HSE06 gives Sn4SSeTe2 [Pm] a computed minimum direct energy gap of 1.031 eV.

B1WC predicts that Cs2 Hg1 Po2 [C2/m] (under uniaxial strain of +0.5% in the [001] direction) has a computed minimum direct energy gap of 1.919 eV.

HSE06 gives rubidium lithium iridium bromide (Rb2LiIrBr6) [P-3m1] (+2.4% biaxial strain parallel to (11-20)) a computed minimum direct energy gap of 3.246 eV.

HSE06 gives Ga3PSb2 [I-4m2] (at 1.5 GPa) a computed minimum direct energy gap of 0.956 eV.

LDA predicts that GaAl3N4 [R3m] (-1% biaxial strain in the (0001) plane) has a computed minimum direct energy gap of 3.231 eV. As measured, Al0.75Ga0.25N (alloy, wurtzite, P63mc) has a band gap of 5.25 eV (film, 300 K, deep-UV photoluminescence).

HSEsol gives Cu2SiS2Te [Imm2] (at 12 GPa) a computed minimum direct energy gap of 1.902 eV.

HSE06 predicts that calcium magnesium selenide (CaMg3Se4) [Cm] (under 1 GPa pressure) has a computed minimum direct energy gap of 2.682 eV.

DD-RSH-CAM gives F1 I2 Y1 [P6_3/mmc] (-1.5% biaxial strain parallel to (11-20)) a computed minimum direct energy gap of 4.343 eV.

GW (G0W0 from HSE06) gives cadmium titanium oxide (CdTiO3) [R3c] (fixed MgTiO3 cell) a computed minimum direct energy gap of 4.516 eV. In the lab, unstrained CdTiO3 (Pnma) shows a band gap of 2.8 eV (powder, diffuse reflectance).

PBEsol0 predicts that Li3 P1 S1 Se3 [Cm] has a computed minimum direct energy gap of 3.799 eV.

GW (G0W0 from r²SCAN) gives intermetallic KMgBi [P4/nmm] (under 4 GPa pressure) a computed minimum direct energy gap of 1.833 eV. In experiments on KMgBi (P4/nmm) at ambient pressure, the band gap is 0.02 eV (single crystal, 5.2 K, scanning tunnelling spectroscopy).

PBEsol predicts that MgCN2 [I-4m2] has a computed minimum direct energy gap of 4.132 eV.

HSE06 predicts that calcium vanadium oxide (Ca2V2O7) [P-1] (+2% biaxial strain parallel to (001)) has a computed minimum direct energy gap of 4.503 eV. When unstrained Ca2V2O7 (P-1) is measured, the band gap is 2.67 eV (powder, UV-visible absorption edge).

LDA gives Al2 O8 P1 Sb1 [Cmmm] a computed minimum direct energy gap of 2.041 eV.

HSE06 gives As1 Au2 O8 P1 [C2] a computed minimum direct energy gap of 3.623 eV.

TPSS gives FeSi-type RuSi (+0.75% biaxial strain parallel to (001)) a computed minimum direct energy gap of 0.357 eV. Experimentally, unstrained RuSi (P213) has a band gap of 0.26 eV (electrical transport).

revPBE0 predicts that defect chalcopyrite CdGa2Te4 (fixed MgGa2Te4 cell) has a computed minimum direct energy gap of 2.610 eV.

DSH predicts that SrZnOS [P63mc] (on the lattice of BaZnOS) has a computed minimum direct energy gap of 4.070 eV.

HSE06 gives sodium palladium carbide (Na2PdC2) [P-3m1] (under uniaxial strain of -3.6% in the [0001] direction) a computed minimum direct energy gap of 1.483 eV, an E_strain of 28.47 meV per atom and a uniaxial stress (tension positive) of -14.72 GPa. In the lab, unstrained Na2PdC2 (P-3m1) shows a smallest direct gap of 2.09 eV (powder, diffuse reflectance).

HSE06 predicts that calcium lead oxide (Ca2Pb3O8) [C2/m] has a computed minimum direct energy gap of 2.651 eV.

DD-r²SCANH+SOC gives In3AlSb4 [R3m] a computed minimum direct energy gap of 0.487 eV.

HSE06 predicts that cesium copper oxide (CsCu3O2) [P-3m1] has a computed minimum direct energy gap of 2.972 eV.

PBEsol gives Ag2 Cd1 Se4 Si1 [I-42m] (under uniaxial strain of +0.5% in the [001] direction) a computed minimum direct energy gap of 0.332 eV.

sX-LDA predicts that Ge1 Si5 [Imm2] (under uniaxial strain of +1% in the [001] direction) has a computed minimum direct energy gap of 1.326 eV.

PBEsol+U predicts that lead hafnium titanium oxide (Pb2HfTiO6) [Imm2] (under 12 GPa pressure) has a computed minimum direct energy gap of 1.457 eV.

HISS predicts that Pt1 S3 Se3 Sn2 [P3m1] (under uniaxial strain of -2.4% in the [0001] direction) has a computed minimum direct energy gap of 2.140 eV.

HSE06 gives Cu4ZrS4 [I-42m] (-0.8% biaxial strain in the (110) plane) a computed minimum direct energy gap of 2.914 eV.

LC-ωPBE+SOC gives Mg2 Pb5 S5 Se2 [R3m] a computed minimum direct energy gap of 4.309 eV.

LDA predicts that ilmenite-type ZnTiO3 [R-3] (-1.2% biaxial strain in the (0001) plane) has a computed minimum direct energy gap of 3.032 eV. Experimentally, unstrained ZnTiO3 (R-3) has a band gap of 3.1 eV.

r2SCAN predicts that RbAu3S2 [P-3m1] (on the lattice of RbAu3Se2) has a computed minimum direct energy gap of 2.473 eV.

HSE06 gives wurtzite BP (under uniaxial strain of -3.6% in the [0001] direction) a computed minimum direct energy gap of 3.440 eV. Experiment gives BP (F-43m) a smallest direct gap of 4.25 eV (film, photo- and electroreflectance).

r2SCAN predicts that rubidium sodium lithium arsenide (RbNaLiAs) [R3m] has a computed minimum direct energy gap of 0.305 eV.